Computed values

We ran G0W0 with the Bethe-Salpeter equation (from r2SCAN) on KTaO3 (Fd-3m) and found that its G0W0-BSE energy of the first direct exciton is 5.04 eV and its calculated exciton binding energy included in the optical gap is 0.49 eV. When LiMg4Ni3O8 (P4/mmm, no. 123) is calculated with r²SCAN, the V/N is 8.9 Å^3/atom. When TaV2Si (Cm, no. 8) is calculated with r²SCAN, the heat of formation is -0.40 eV per atom. When TaSiCl8 (Pm, no. 6) is calculated with r2SCAN+rVV10, the heat of formation is -1.55 eV per atom. When MoFeB (Pnma) (no spin) is calculated with r²SCAN, the V/N is 10.2 Å^3/atom. We ran r2SCAN+U on Li9Fe5O14 (C2/m, no. 12) and found that its largest atomic magnetic moment is 3.97 μB, its magnetisation μ0M is 0.63 T and its magnetic energy difference ΔE = E_other − EFM (lowest-energy other order) is -4 meV per magnetic atom. As measured, Y2S3 (P21/m) has a formation enthalpy of -1180 kJ/mol (298 K). When yttrium sulfide (Y2S3) (Pnma, no. 62) is calculated with r2SCAN+rVV10, the heat of formation is -2.43 eV per atom. Measurements on AlPO4 (P3121) find a volume of 12.89 Å³/atom (diffraction). We ran r²SCAN on aluminum phosphate (AlPO4) (C2, no. 5) and found that its V/N is 17.3 Å^3/atom. When HgSb2O6 (P-31m, no. 162) is calculated with r2SCAN+rVV10, the heat of formation is -1.34 eV per atom. When LuMnCo4 (P63mc, no. 186) is calculated with r²SCAN, the crystallographic density Dx is 9.55 g cm⁻³, the decomposition energy ΔEd (compound minus competing phases) is -28 meV per atom, the cohesive energy Ec is 4.60 eV per atom and the total density of states (TDOS) at EF is 0.75 per eV per atom. We ran r²SCAN on Rh2TeS2 (Pbcn, no. 60) and found that its magnetic moment per atom is 0.00 μB/atom. We ran r²SCAN on LiRhBi (F-43m, no. 216) and found that its magnetic moment per atom is 0.00 μB/atom. We ran r²SCAN on Mg2ScAlS5 (P-3m1, no. 164) and found that its calculated smallest direct gap is 1.03 eV. When CuMn(CO3)2 (P21/c, no. 14) is calculated with r2SCAN+U (remark: the magnetic order is undecided), the magnetic moment per atom is 0.40 μB/atom. When Co3Ni3Pt2 (R-3m, no. 166) is calculated with r²SCAN, the magnetic-moment-induced volume change ΔV/V is 3.75 % and the magnetic deformation parameter (ΣM) is 0.74 %. We ran HSE on SrMg2N2 (P-3m1, no. 164) and found that its calculated band gap is 2.95 eV.